Formula & Symmetry & Case & Theory & Theoretical minimum vertical band gap [eV] & lab value \\
\hline
rorisite (CaFCl) & P4/nmm & - & GW (G0W0 from PBE) & 9.037 & - \\
ZnSr₂N₂ & I4/mmm & on the lattice of Ca2ZnN2 & GGA-PBE & 0.747 & - \\
zinc-blende CdTe & F-43m & +3% biaxial strain in the (001) plane & GGA-PBEsol & 0.475 & unstrained CdTe (F-43m): band gap = 1.44 eV \\
CuPt-ordered Ga₀.₅Al₀.₅As & - & - & GW (G0W0 from PBE) & 1.746 & - \\
rock-salt CaSe & Fm-3m & - & AM05 & 2.880 & smallest direct gap = 4.9 eV \\
NiTiSi & F4̄3m & +2.4% uniaxial strain along [001], other dimensions held & HSE06 & 1.707 & - \\
antifluorite Na2Se & Fm-3m & +3% biaxial strain in the (001) plane & GW (G0W0 from PBE) & 3.477 & - \\
MoSrSe₄ & I4₁/a & - & GGA-PBEsol & 0.295 & - \\